BaPbZr2O6 (P4/mmm), -0.5% biaxial strain in the (001) plane; HSE06@PBE; calculated bandgap energy 4.66 eV
zirconium mononitride (P63/mmc, #194), -0.5% biaxial strain in the (11-20) plane; DFT-LDA; calculated bandgap energy 0.00 eV [experimental value: unstrained ZrN (phase not stated): band gap = 0 eV (metallic, no gap)]
4H-carborundum, +0.75% biaxial strain in the (0001) plane; DFT (r2SCAN); calculated bandgap energy 2.65 eV [experimental value: unstrained SiC (4H, P63mc): band gap = 3.23 eV (indirect)]
C5Nb4W (R-3m, #166); DFT (PBEsol); calculated bandgap energy 0.00 eV
MoSe3TeZr (P3m1, #156), -2.4% biaxial strain in the (0001) plane, other dimensions held; DFT (r2SCAN); calculated bandgap energy 0.00 eV
MgZnSe2 (R-3m), at 1.5 GPa; HSE06@PBE; calculated bandgap energy 1.12 eV
HfS2Se2Ti, two-dimensional (2D) nanosheet; DFT (PBEsol) (remark: doubtful: the gap is so narrow that the bands may be crossed or inverted); calculated bandgap energy 0.07 eV
cubic rubidium hexabromostannate(IV), at 4 GPa; GW (G₀W₀@PBE); calculated bandgap energy 2.30 eV
In2AlAs3 (I-4m2), on the lattice of In2AlP3; DFT-LDA; calculated bandgap energy 0.77 eV
CdOTe5Zn5 (P3m1, #156); DFT (PBEsol); calculated bandgap energy 0.00 eV
Ba2O6ScTa (P4/mmm, #123), +1% biaxial strain in the (110) plane; DFT (PBE); calculated bandgap energy 1.06 eV [experimental value: unstrained Ba2O6ScTa (Fm-3m): band gap = 4.66 eV (powder, diffuse reflectance)]
Hf3O8Sn (P-1, #2); HSE06@PBE; calculated bandgap energy 5.69 eV
Mo2S3Te (P3m1, #156); HSE06@PBE; calculated bandgap energy 0.84 eV
cubic caesium silver antimony bromide; HSE06@PBE; calculated bandgap energy 1.61 eV [experimental value: band gap = 1.64 eV (double perovskite, indirect)]
magnesium carbonate (R-3c, #167), on the lattice of MgSiO3; DFT (PBE); calculated bandgap energy 5.20 eV
InLuNi2Y (Amm2, #38), +3% biaxial strain in the (100) plane; DFT (PBE); calculated bandgap energy 0.00 eV
Cd4Pb4S7Se (Cm, #8), +2.4% uniaxial strain along [001]; DFT (PBEsol); calculated bandgap energy 1.29 eV
L11 CuNi; DFT (PBEsol); calculated bandgap energy 0.00 eV
BaO6SnZr2 (P4/mmm, #123); HSE06@PBE; calculated bandgap energy 4.25 eV
bismuth trioxide (R-3c, #167); hybrid DFT (HSE06); calculated bandgap energy 3.08 eV [experimental value: Bi2O3 (P21/c): band gap = 2.8 eV (approximate)]
MnScSi (P-62m, #189), spins ferromagnetic; DFT (PBE); calculated bandgap energy 0.00 eV
Cs2PdCl4 (P4/mmm); hybrid DFT (HSE06); calculated bandgap energy 3.19 eV
AlInMgO4 (Imma, #74), +2% uniaxial strain along [001]; DFT (PBEsol); calculated bandgap energy 2.65 eV
AlCNbTi (P-3m1, #164), -1.5% biaxial strain in the (0001) plane; DFT (PBE); calculated bandgap energy 0.00 eV